Within PBE+D3(BJ), ordered FeSe<sub>0.25</sub>Te<sub>0.75</sub> [#99] (under uniaxial strain of -4.5% in the [100] direction) is found to have an atomic volume of 19.4 Å³ per atom.
Hf1 Se8 Sn3 [#65] (under an applied pressure of 1.5 GPa) was studied in PBEsol, where its atomic volume equals 24.6 Å³ per atom.
Within rev-vdW-DF2, NbPtSe2Te2 [P2/m] is found to have an atomic volume of 25.2 Å³ per atom.
Within SevenNet-0+D3(BJ) (machine-learned potential), ordered In<sub>0.5</sub>Ga<sub>0.5</sub>Se [#160] (under an applied pressure of 2 GPa) is found to have an atomic volume of 25.6 Å³ per atom.
Au1 Ni1 O2 [#194] (under uniaxial strain of -1.5% in the [1-100] direction) was studied in MACE-MPA-0 (machine-learned potential), where its atomic volume equals 11.8 Å³ per atom.
Within GFN1-xTB (tight binding), Ir1 Ni3 Si4 [#6] (remark: doubtful: it relaxed to a cell whose proportions differ from the given one's by over 8%) is found to have an atomic volume of 14.2 Å³ per atom.
CuAu-ordered In<sub>0.5</sub>Ga<sub>0.5</sub>Sb was studied in PET-OMat-S (machine-learned potential), where its atomic volume equals 33.2 Å³ per atom.
Within MACE-MPA-0 (machine-learned potential), ordered Ge<sub>0.5</sub>Si<sub>0.5</sub>S<sub>2</sub> [#82] is found to have an atomic volume of 24.3 Å³ per atom.
PbFCl-type CaHBr (biaxial ε<sub>∥</sub> = +1%, (001) plane) was studied in PBE+D3(BJ), where its atomic volume equals 18.9 Å³ per atom. As measured, unstrained CaHBr (P4/nmm) has a volume of 19.62 Å³/atom (diffraction).
cubic CsGeBr<sub>3</sub> [#221] was studied in r²SCAN, where its atomic volume equals 34.3 Å³ per atom.
Within r²SCAN, Ag3Al5 [P4/mmm] is found to have an atomic volume of 16.5 Å³ per atom.
Within PBE, Al1 Nb1 Ru4 Ti2 [#166] is found to have an atomic volume of 14.7 Å³ per atom.